{"formula": "MgZnTe2", "sg": "Pmn21", "case": "+1% uniaxial strain along [100]", "xc": "DD-RSH-CAM", "calculated lowest direct bandgap [eV]": 2.840}
{"formula": "anti-Ruddlesden–Popper Ca4As2O", "case": "+1.5% (100) biaxial strain", "xc": "PET-MAD-S 1.6 (machine-learned potential)", "mean atomic volume [Å^3/atom]": 23}
{"formula": "tetragonal zirconium titanium nitride ZrTi2N3", "sg": "I4/mmm", "case": "-2.25% strain along the [110] axis, no transverse cell relaxation", "xc": "r²SCAN", "calculated band-gap energy [eV]": 0.0}
{"formula": "triclinic AlGaP2Te4Se4", "sg": "P1", "xc": "HSE", "mean atomic volume [Å^3/atom]": 31}
{"formula": "Ti2Fe2RhPtAl2", "sg": "P-4m2", "xc": "AM05", "remark": "doubtful", "density of states N(E) averaged over approximately E_F ± 0.2 eV [states/eV per atom]": 0.418, "spin polarization ratio near the Fermi energy [%]": 3.92, "maximum local spin moment [μ_B]": 0.832}
{"formula": "tetragonal calcium hafnium titanium oxide Ca2HfTiO6", "sg": "I4/m", "case": "+2.4% strain along the [100] axis, no transverse cell relaxation", "xc": "SevenNet-0 (machine-learned potential)", "strain energy per atom [meV per atom]": 5.265, "uniaxial normal stress (compression negative) [GPa]": 5.646}
{"formula": "tetragonal BaAgPO4", "sg": "P-42c", "xc": "HSE", "calculated band-gap energy [eV]": 4.0}
{"formula": "rhombohedral Nb2GaC (niobium gallium carbide)", "sg": "R-3m", "case": "at the lattice parameters of V2GaC", "xc": "PBEsol+DMFT", "largest long-lived d-shell local moment in the paramagnetic state [μ_B]": 0.000, "largest instantaneous d-electron local moment [μ_B]": 1.683, "quasiparticle mass enhancement 1/Z": 1.066}
{"formula": "trigonal francium copper sulfide FrCu3S2", "sg": "P-3m1", "xc": "vdW-DF2", "remark": "doubtful: it relaxed to a cell whose proportions differ from the given one's by over 8%", "directionally averaged hole effective mass (harmonic mean) [m_e]": 1.013, "G_VRH [GPa]": 6.10, "aggregate Young's modulus Y (VRH) [GPa]": 16.05, "stiffness matrix element C11 [GPa]": 24.58, "stiffness matrix element C12 [GPa]": 8.61}
{"formula": "tetragonal Ca3SiO5 (tricalcium silicate)", "sg": "I4/mcm", "measured": "Ca3SiO5 (hatrurite, R3m): formation enthalpy -2929 kJ/mol (298 K)", "xc": "LDA", "remark": "doubtful: it includes the strain energy of another functional's geometry", "heat of formation [eV per atom]": -3.4}
{"formula": "TaSi2", "sg": "Pnma", "measured": "TaSi2 (P6422): volume 14.47 Å³/atom (diffraction)", "xc": "GGA-PBEsol", "mean atomic volume [Å^3/atom]": 15}
{"formula": "rhombohedral Pb7S3SeTe3", "sg": "R3m", "case": "-3% (10-10) biaxial strain", "xc": "r²SCAN", "strain energy per atom [meV per atom]": 14.47, "avg. in-plane stress (+ = tension) [GPa]": -2.575}
{"formula": "SiC", "sg": "P3m1", "case": "+2% uniaxial strain along [1-100]", "measured": "unstrained SiC (4H, P63mc): hole mass 1 m_e (300 K)", "xc": "GFN1-xTB (tight binding)", "directionally averaged hole effective mass (harmonic mean) [m_e]": 0.966, "strain energy per atom [meV per atom]": 4.874, "uniaxial normal stress (compression negative) [GPa]": 6.908}
{"formula": "tetragonal BaCuPSe4", "sg": "I-4", "xc": "HSE", "calculated band-gap energy [eV]": 2.3}
{"formula": "monoclinic HfTaSi3C5", "sg": "Cm", "xc": "EV93", "density of states N(E) averaged over approximately E_F ± 0.2 eV [states/eV per atom]": 0.185}
{"formula": "orthorhombic iron platinum nickel silicide FePtNiSi3", "sg": "Pmm2", "xc": "mBEEF", "heat of formation [eV per atom]": -0.2}
{"formula": "tetragonal Mn-Pd-Al compound MnPd2Al", "sg": "P4/mmm", "xc": "LDA", "remark": "not the ground state", "mean atomic volume [Å^3/atom]": 14}
{"formula": "cubic titanium trifluoride", "xc": "SOGGA", "calculated band-gap energy [eV]": 0.0}
{"formula": "Nb15Co", "sg": "Cmmm", "xc": "GGA-PBEsol", "density of states N(E) averaged over approximately E_F ± 0.4 eV [states/eV per atom]": 1.165}
{"formula": "Sc2AuAl3", "sg": "P3m1", "xc": "GGA-PBEsol", "heat of formation [eV per atom]": -0.6}
{"formula": "trigonal Pb2SnSSe2", "sg": "P-3m1", "xc": "mBEEF", "remark": "doubtful", "CBM effective mass [m_e]": 0.14}
{"formula": "cubic U-Ni-Zn compound UNi4Zn", "sg": "F-43m", "case": "+0.8% (001) biaxial strain", "xc": "GGA-PBEsol", "reflectivity at 589 nm [%]": 61.15, "real part of the complex refractive index at 589 nm": 3.738, "optical extinction coefficient at a wavelength of 589 nm": 4.005, "real part of the complex refractive index at 193 nm": 1.321, "optical extinction coefficient at a wavelength of 193 nm": 2.489}
{"formula": "cubic Mg-Ag-Sn compound MgAg4Sn", "sg": "F-43m", "xc": "PBEsol+SOC", "density of states N(E) averaged over approximately E_F ± 0.2 eV [states/eV per atom]": 0.165}
{"formula": "URhGa5", "sg": "P4/mmm", "case": "+2.4% uniaxial strain along [100], other dimensions held", "xc": "optB86b-vdW", "density of states N(E) averaged over approximately E_F ± 0.2 eV [states/eV per atom]": 0.659}
{"formula": "rhombohedral LaClAt2", "sg": "R3m", "xc": "HSE06+D3", "calculated lowest direct bandgap [eV]": 2.989, "directionally averaged hole effective mass (harmonic mean) [m_e]": 0.544}
{"formula": "orthorhombic titanium vanadium chromium nitride TiVCr2N4", "sg": "Pmm2", "case": "at p = 4.5 GPa", "xc": "mBEEF", "reflectivity at 589 nm [%]": 38.88, "real part of the complex refractive index at 589 nm": 2.513, "optical extinction coefficient at a wavelength of 589 nm": 2.026, "real part of the complex refractive index at 193 nm": 2.200, "optical extinction coefficient at a wavelength of 193 nm": 1.735}
{"formula": "orthorhombic Ca-Y compound Ca3Y", "sg": "Cmmm", "xc": "PET-MAD-S 1.6 (machine-learned potential)", "mean atomic volume [Å^3/atom]": 40}
{"formula": "tetragonal CdAs2 (cadmium diarsenide)", "sg": "I4122", "case": "+2% (110) biaxial strain", "xc": "r2SCAN+D3(BJ)", "optical absorption threshold at 10 per micron [eV]": 1.769, "reflectivity at 589 nm [%]": 43.50, "real part of the complex refractive index at 589 nm": 4.628, "optical extinction coefficient at a wavelength of 589 nm": 1.044, "real part of the complex refractive index at 193 nm": 1.241, "optical extinction coefficient at a wavelength of 193 nm": 2.209}
{"formula": "monoclinic hafnium vanadium tin sulfide HfV2SnS8", "sg": "P2/m", "case": "moments aligned ferromagnetically", "xc": "HSE06+D3(BJ)", "density of states N(E) averaged over approximately E_F ± 0.4 eV [states/eV per atom]": 0.110, "spin polarization ratio near the Fermi energy [%]": 43.13, "maximum local spin moment [μ_B]": 1.184}
{"formula": "tetragonal NaCuBi2O2S2", "sg": "P-4m2", "xc": "revTPSS", "calculated band-gap energy [eV]": 0.8}
{"formula": "Na4AlGaF10", "sg": "C2/m", "case": "+3.6% shear strain between [100] and [010]", "xc": "CAM-B3LYP", "calculated lowest direct bandgap [eV]": 11.41, "median optical excitation energy [eV]": 21.77}
{"formula": "tetragonal Mg2Ti2Ir2InAl", "sg": "P-4m2", "case": "(001) in-plane biaxial strain of +1%, no out-of-plane cell relaxation", "xc": "HSE", "mean nearest-neighbour distance [Å]": 2.718, "shortest bond length from Ti to its first coordination sphere [Å]": 2.689, "maximum distance from Ti to its first-shell neighbors [Å]": 3.179}